First-principles data

According to r²SCAN, orthorhombic Ir2NiMn3Hf6 in Immm has a magnetic moment per atom of 0.12 μB per atom.

At the r²SCAN level, NbNiCo4 in F-43m shows a magnetic moment per atom of 1.05 μB per atom.

According to HSE, orthorhombic CoSiO3 (cobalt(II) metasilicate) in Pmma has a magnetic moment per atom of 0.60 μB per atom.

According to r²SCAN, Zn3Pt6CoNi2 in C2/m (on the lattice of Mg3Pt6CoNi2) has a magnetic moment per atom of 0.40 μB per atom.

According to OFR2, VF3 in Pm-3m has a magnetic moment per atom of 0.50 μB per atom.

At the r²SCAN level, tetragonal Al2NiCo in P4/mmm shows a magnetic moment per atom of 0.25 μB per atom.

According to r²SCAN, cubic GaCoMn2 in F-43m (+2.4% biaxial strain in the (111) plane, other dimensions held) has a magnetic moment per atom of 2.01 μB per atom. When unstrained GaCoMn2 (F-43m) is measured, the saturation moment per atom is 0.495 μB (polycrystal, 5 K, SQUID).

According to HSE, rhombohedral CrInO2 in R-3m (+1.5% biaxial strain in the (11-20) plane, other dimensions held) has a magnetic moment per atom of 0.75 μB per atom.

According to HSE, tetragonal MnFeLaSi2 in I-4m2 has a magnetic moment per atom of 1.38 μB per atom.

According to HSE, triclinic Cr2MnSe4 in P-1 (-3% biaxial strain in the (001) plane, other dimensions held) has a magnetic moment per atom of 0.00 μB per atom.

According to WC, tetragonal Pt2OsV in P4/mmm has a magnetic moment per atom of 0.07 μB per atom.

At the PBEsol+SOC level, B2 PdMn (+5.4% shear strain between [110] and [001]) (remark: not the ground state) shows a magnetic moment per atom of 2.20 μB per atom.

At the HSE level, CsCl-type MnNi (+4.5% uniaxial strain along [001], other dimensions held) shows a magnetic moment per atom of 2.50 μB per atom.

According to BEEF-vdW, manganese aluminium boride MAB phase (+2% biaxial strain in the (001) plane) has a magnetic moment per atom of 0.17 μB per atom.

At the DFT-LDA level, BaMnAs in P4/nmm shows a magnetic moment per atom of 0.56 μB per atom.

According to GGA-PBEsol, MnRh2Al3 in P4/mmm (+3% biaxial strain in the (110) plane) has a magnetic moment per atom of 0.32 μB per atom.